Calculated properties

Within PET-OMat-S (machine-learned potential), PdCs2O2 in #71 is found to have a B_0 of 49 GPa.

Experiment gives C (diamond, Fd-3m) a bulk modulus of 441.8 GPa (single crystal, ultrasonic measurement). lonsdaleite (C) in P63/mmc was studied in CHGNet 0.3.0 (machine-learned potential), where its B_0 equals 343 GPa.

MnSrP in #129 (at 4.5 GPa) was studied in DFT-r2SCAN (remark: doubtful), where its B_0 equals 62 GPa.

Cs2PbCl5Br in I4mm was studied in DFT-r2SCAN, where its B_0 equals 12 GPa.

Within MACE-MPA-0 (machine-learned potential), Cu4ZrSnO6 in Cm is found to have a B_0 of 87 GPa.

InB3Al4N8 in #160 was studied in PET-OMat-S (machine-learned potential), where its B_0 equals 208 GPa.

Within PET-OMat-S (machine-learned potential), Au3Cr in #139 is found to have a B_0 of 94 GPa.

Al2Au2SeS3 in #5 was studied in PET-MAD-S 1.6 (machine-learned potential), where its B_0 equals 43 GPa.

Within MACE-MPA-0 (machine-learned potential), LaGdO3 in #194 is found to have a B_0 of 114 GPa.

Zn5CdSe4Te2 in #157 was studied in SevenNet-l3i5 (machine-learned potential), where its B_0 equals 50 GPa.

Experiment gives S (orthorhombic, Fddd) a bulk modulus of 7.7 GPa. S in Pm-3m was studied in DFT-HSE06, where its B_0 equals 98 GPa.

TaAg3SSe3 in #160 was studied in DFT-PBEsol, where its B_0 equals 26 GPa.

Within PET-OMat-S (machine-learned potential), AlCuCo in #156 is found to have a B_0 of 128 GPa.

NbNi7 in P-6m2 was studied in DFT-PBEsol, where its B_0 equals 231 GPa.

GaBN2 in P-4m2 was studied in MACE-MPA-0 (machine-learned potential), where its B_0 equals 234 GPa.

Cu5Ta in #12 was studied in PET-OMat-S (machine-learned potential), where its B_0 equals 147 GPa.